Simulation summary

formula & symmetry & system & observed & method & remark & result \\
\hline
MnNiV2O7 & C2 & - & - & HSE06 hybrid DFT & not the ground state; doubtful: it relaxed to a cell whose proportions differ from the given one's by over 8% & largest local magnetic moment (spin contribution) 4.353 Bohr magnetons; mixing energy relative to Ni2V2O7 and Mn2V2O7 in the C2/m structure -5.312 meV atom⁻¹ \\
Ag6MoCrS8 & Amm2 & - & - & HSE06 hybrid DFT & - & largest local magnetic moment (spin contribution) 2.159 Bohr magnetons \\
juangodoyite CuNa2C2O6 & - & - & - & GGA-PBEsol & - & largest local magnetic moment (spin contribution) 0.589 Bohr magnetons \\
Bi2RuNaO6 & P2_1/c & (0 0 1) face, d_slab = 8.0 Å & - & HISS & not the ground state & largest local magnetic moment (spin contribution) 1.673 Bohr magnetons \\
Cu2Ge3O8 & C2/m & (1 1 0) face, d_slab = 9.7 Å & - & r2SCAN meta-GGA & not the ground state; doubtful: two programs disagree under PBEsol & largest local magnetic moment (spin contribution) 0.702 Bohr magnetons \\
PbSb2O6-type manganese antimonate & - & - & MnSb2O6 (P321): ordered moment 4.6 μB (for Mn, at 2.6 K, by neutron diffraction, on a powder) & r2SCAN meta-GGA & - & largest local magnetic moment (spin contribution) 4.490 Bohr magnetons \\
MoMg3O6 & R3 & Sb replacing Mg (site 1 of 3), 1 out of 21 & - & r2SCAN meta-GGA & doubtful & largest local magnetic moment (spin contribution) 0.540 Bohr magnetons \\
RbAg3CdC6N6 & P312 & neutral C vacancy, 34-atom cell & - & r2SCAN meta-GGA & doubtful & largest local magnetic moment (spin contribution) 1.555 Bohr magnetons \\
CrTlO2Cl2 & Pmm2 & 2D sheet, 1-layer slab & - & HSE06 hybrid DFT & - & largest local magnetic moment (spin contribution) 2.927 Bohr magnetons \\
MnMg2I4Br2 & C2/m & - & - & SCAN+rVV10 & - & largest local magnetic moment (spin contribution) 4.481 Bohr magnetons; mixing energy relative to Mg2MnI6 and Mg2MnBr6 in the P-31m structure 8.160 meV atom⁻¹ \\
VGaO3 & P63/mmc & - & - & mTASK & - & largest local magnetic moment (spin contribution) 2.023 Bohr magnetons \\
PbAl17Ga9P18As9 & Imm2 & - & - & GGA-PBEsol & doubtful & largest local magnetic moment (spin contribution) 0.016 Bohr magnetons \\